crystal & space group & system & method & remark & result & experiment \\
\hline
trigonal Cd$_{4}$Hg$_{4}$S$_{7}$Se & #156 & - & optB88-vdW & - & energy of formation -0.58 eV/atom & - \\
monoclinic Mg$_{2}$TaN$_{3}$ & #12 & - & DFT-HSE06 & - & calculated band gap 2.15 eV & - \\
rhombohedral magnesium telluride (MgTe) & #166 & -2% uniaxial strain along [11-20] & rVV10 & - & volume 33.2 Å³/atom & unstrained MgTe (P63mc): volume 32.42 Å³/atom (diffraction) \\
trigonal Rb$_{2}$LiIrI$_{6}$ & #164 & at 4 GPa & RS-DDH & - & calculated band gap 2.62 eV & - \\
monoclinic Mg$_{6}$SSe$_{2}$Te$_{3}$ & #6 & +1.2% biaxial strain in the (100) plane & PET-OMAD-S (machine-learned potential) & - & volume 29.1 Å³/atom & - \\
rhombohedral BaCaCuGa & #160 & - & DFT-r2SCAN & - & energy of formation -0.26 eV/atom & - \\
chalcopyrite silver indium sulfide & - & - & DFT-r2SCAN & - & volume 24.6 Å³/atom & volume 24.16 Å³/atom (diffraction) \\
tetragonal NbMo$_{5}$W$_{2}$ & #115 & - & PET-OMat-S (machine-learned potential) & - & bulk modulus 234 GPa & - \\
LaPdGe2Si & I4mm & +2% biaxial strain in the (100) plane, other dimensions held & DFT-HSE06 & without LO-TO splitting & top optical phonon 313 cm-1 & - \\
monoclinic K$_{2}$ThCu$_{2}$S$_{4}$ & #12 & +1.5% biaxial strain in the (100) plane & DFT-r2SCAN & - & volume 23.7 Å³/atom & - \\
tetragonal zinc indium selenide (ZnIn$_{2}$Se$_{4}$) & #111 & -2% biaxial strain in the (001) plane & HISS & - & lowest optical phonon at the zone centre (negative if imaginary) 59.64 cm⁻¹ & - \\
tetragonal ZrV$_{2}$NbN$_{4}$ & #123 & - & DFT-HSE06 & not the ground state & net moment 0.54 μB/atom & - \\
SrPbCdO2Br2 & Cm & - & DFT-PBEsol & - & mean electron mass 0.74 m_e & - \\
trigonal ZrTi$_{2}$Ni$_{3}$Si$_{3}$ & #156 & - & DFT (LDA) & - & volume 14.3 Å³/atom & - \\
monoclinic Ba$_{2}$LaTaO$_{6}$ & #14 & - & DFT-PBEsol & - & static permittivity 38.8 & Ba(La0.5Ta0.5)O3 (alloy): static permittivity 37 (ceramic, microwave frequency) \\
h-BN & P63/mmc & +1.5% uniaxial strain along [1-100] & rVV10 & - & lowest optical phonon at the zone centre (negative if imaginary) 46.30 cm⁻¹; mean lattice thermal conductivity at 300 K 290.9 W/(m K); lattice thermal conductivity across the c axis at 300 K 432.6 W/(m K); mean lattice thermal conductivity at 300 K with a single isotope of each element 341.3 W/(m K) & unstrained BN (P63/mmc): thermal conductivity 420 W/(m K) (in the basal plane, 295 K, time-domain thermoreflectance); unstrained BN (hexagonal, P63/mmc): thermal conductivity 25.12 W/(m K) (293 K) \\
rhombohedral CuGePSe & #160 & - & DFT-HSE06 & - & energy of formation -0.22 eV/atom & - \\
hexagonal ordered W$_{0.8}$Mo$_{0.2}$C & #187 & - & DFT-PBEsol & - & lowest optical phonon at the zone centre (negative if imaginary) 100.4 cm⁻¹; resistivity from phonons at 300 K (in the basal plane) 9.974 μΩ cm; resistivity from phonons at 300 K (along c) 12.73 μΩ cm; electron-phonon coupling constant λ 0.157; electrons' mean free path at 300 K 23.81 nm & - \\
tetragonal Zr$_{2}$AgZn & #123 & - & AM05 & - & density of states within about 0.2 eV of the Fermi level 0.950 states/eV per atom; mean Fermi velocity 3.536 10⁵ m/s & - \\
rhombohedral CsRb$_{2}$Na$_{3}$As$_{2}$ & #166 & - & DFT-r2SCAN & - & energy of formation -0.45 eV/atom & - \\
zincblende aluminum phosphide & - & -1% biaxial strain in the (110) plane & GFN1-xTB (tight binding) & - & volume 21.2 Å³/atom & - \\
LaNi3Cu2 & P6/mmm & -1.2% biaxial strain in the (0001) plane & DFT-r2SCAN & - & volume 14.2 Å³/atom & - \\
orthorhombic Tl$_{2}$Au$_{2}$Se$_{3}$S & #38 & - & DFT-HSE06 & - & energy of formation -0.22 eV/atom & - \\
Fe3GaAl2 & P4/mmm & - & HSE03 & doubtful: it relaxed to a cell whose proportions differ from the given one's by over 8% & volume 13.7 Å³/atom & - \\